First-principles data

We ran HSE06@PBE on RbAuIBr2 (P-1) and found that its calculated maximum bandgap in the neighbourhood of the Fermi energy is 1.351 eV and its calculated energy gap between occupied and unoccupied states is 0.872 eV.
In experiments on WS2 (R3m), the electron affinity is 3.62 eV (film, 1 layer, inverse photoemission with UPS). When a nanosheet of tungsten sulfide WS2 (No. 194) (1 monolayer) is calculated with GGA-PBE, the conduction band minimum below the vacuum level is 3.60 eV.
We ran HSEsol on the (11-20) face of magnesium zinc sulfide MgZn2S3 (No. 160) (7.7 Å thick) and found that its calculated direct gap Eg,dir is 3.983 eV.
We ran GGA-PBE on the (11-20) face of sodium copper chloride NaCuCl2 (No. 156) (6.1 Å thick) and found that its conduction band minimum below the vacuum level is 2.61 eV.
When a sheet of W2S3Se (Pm) (2 layers) is calculated with r2SCAN+rVV10, the CBM effective mass is 0.31 m₀.
When BiSb3Se3Te3 (Cm) is calculated with PBEsol+D3(BJ) (remark: doubtful: it includes the strain energy of another functional's geometry), the formation energy from the elements is -0.18 eV per atom.
We ran MACE-MPA-0 (machine-learned potential) on Na4ClF3 (Pm-3m) (remark: doubtful: the cell and its end members may not have kept one structure) and found that its enthalpy of mixing ΔH_mix from the Fm-3m end members NaF and NaCl is 108.9 meV/atom.
We ran GGA-PBEsol on the (11-20) face of lanthanum yttrium oxide LaYO3 (No. 164) (3.8 Å thick) and found that its IP is 4.39 eV.
We ran GGA-PBEsol on the (001) face of intermetallic SnBi (No. 64) (13.0 Å thick) and found that its electron work function is 4.08 eV.
We ran SevenNet-l3i5+D3(BJ) (machine-learned potential) on the point defect V_Cs^{0} in monoclinic CsH2PO4 (No. 11) (vs. pure elements, 32 atoms/cell) and found that its formation energy is 5.05 eV.
We ran MACE-MPA-0 (machine-learned potential) on the barium titanium tin oxide Ba2TiSnO6 (No. 99) and found that its enthalpy of mixing ΔH_mix from the R3m end members BaTiO3 and BaSnO3 is 2.799 meV/atom.
We ran GGA-PBE on the tin lead fluoride Sn3PbF8 (No. 221) and found that its CBM effective mass is 0.67 m₀.